Computed values

At the PET-OMat-S (machine-learned potential) level, tetragonal Hf4Fe3Ir [P4/mmm] shows a heat of formation of -0.49 eV atom⁻¹. According to hybrid DFT (HSE06), rhombohedral Mo3W3Si2 [R32] (1 + 1 superlattice) has a calculated VBM–CBM gap of 0.00 eV. According to DFT (r2SCAN), trigonal HfZr3Ti3In [P3m1] (2 + 2 superlattice) has a heat of formation of -0.04 eV atom⁻¹. At the DFT (r2SCAN) level, cubic TaRu2In [Fm-3m] shows a N(E) within ~0.4 eV of E_F of 0.239 states/eV per atom. According to DFT (PBEsol), orthorhombic Ba2Ca2Mg3Cd [Fmmm] (1 + 1 superlattice) has a mean atomic volume of 33.5 Å³/atom. At the PET-MAD-S 1.6 (machine-learned potential) level, Sr3MgSe2S2 [P4mm] (2 + 2 superlattice) shows a mean atomic volume of 27.2 Å³/atom. According to hybrid DFT (HSE06), monoclinic LaYTa2O8 [Cm] (2 + 2 superlattice) has a mean atomic volume of 13.4 Å³/atom. According to PET-MAD-S 1.6 (machine-learned potential), monoclinic HgCdS2 [Cm] has a mean atomic volume of 25.8 Å³/atom. According to MACE-MPA-0 (machine-learned potential), Ti2CoAl2 [I4mm] has a bulk modulus B of 138 GPa. At the DFT (r2SCAN) level, tetragonal Mg2LiY [P4/mmm] (2 + 2 superlattice) shows a mean atomic volume of 24.5 Å³/atom. According to PBEsol+SOC, tetragonal LaPt2Ga2 [P4/nmm] has a N(E) within ~0.4 eV of E_F of 0.646 states/eV per atom. At the PET-OMat-S (machine-learned potential) level, monoclinic Ni2ZrTi [C2/m] (2 + 2 superlattice) shows a G_Hill of 36.52 GPa, an E_VRH of 100.8 GPa, a ν_H of 0.381, a longitudinal wave velocity of the polycrystalline aggregate of 5.216 km s⁻¹, a polycrystalline transverse sound velocity of 2.290 km s⁻¹ and a Θ_D (elastic) of 310.1 K. At the SevenNet-l3i5 (machine-learned potential) level, Co10CuPd [P-6m2] (1 + 1 superlattice) shows a heat of formation of 0.02 eV atom⁻¹. At the vdW-DF level, trigonal CuNi [P-3m1] (2 + 2 superlattice) shows a N(E) within ~0.4 eV of E_F of 1.105 states/eV per atom, a spin polarization near E_F of -37.18 % and a largest local magnetic moment (spin contribution) of 0.378 μ_B. According to DFT (r2SCAN), orthorhombic TaTiRu2 [Pccm] (2 + 2 superlattice) has a ρ_calc of 11.61 g/cm³, an average distance from each atom to its closest neighbor of 2.556 angstrom, an a-axis length of 6.312 angstrom, a cell length b of 8.822 angstrom, a c-axis length of 4.429 angstrom and an average distance d_avg from Ta to the 14 nearest atoms of 2.904 angstrom. At the DFT (PBEsol) level, orthorhombic ZrNbMo2Ge2 [Pmn2_1] shows a heat of formation of -0.49 eV atom⁻¹. According to hybrid DFT (HSE06), hexagonal MoWN2 [P-6m2] (1 + 1 superlattice) has a N(E) within ~0.4 eV of E_F of 0.450 states/eV per atom. According to AM05, rhombohedral Sc4AuCuAgCd [R3m] (1 + 1 superlattice) has a N(E) within ~0.4 eV of E_F of 0.922 states/eV per atom. According to hybrid DFT (HSE06), L12 TiPt3 (remark: doubtful: it includes the strain energy of another functional's geometry) has a heat of formation of -1.01 eV atom⁻¹. At the PET-OMat-S (machine-learned potential) level, zinc-blende ZnSe [F-43m] shows a mean atomic volume of 23.6 Å³/atom. In experiments on ZnSe (F-43m), the volume is 22.55 Å³/atom (diffraction). According to rev-vdW-DF2, a sheet of HfBiTe has a N(E) within ~0.2 eV of E_F of 0.484 states/eV per atom. According to MACE-MPA-0 (machine-learned potential), CuCNS [P63mc] has a mean atomic volume of 17.9 Å³/atom. Experimentally, CuCNS (Pbca) has a volume of 16.53 Å³/atom (diffraction). According to optPBE-vdW, NiAs-type scandium monotelluride has a N(E) within ~0.4 eV of E_F of 0.871 states/eV per atom. According to hybrid DFT (HSE06), Ba2Pt2InSnGe4 [P4mm] (1 + 1 superlattice) has a calculated VBM–CBM gap of 0.00 eV.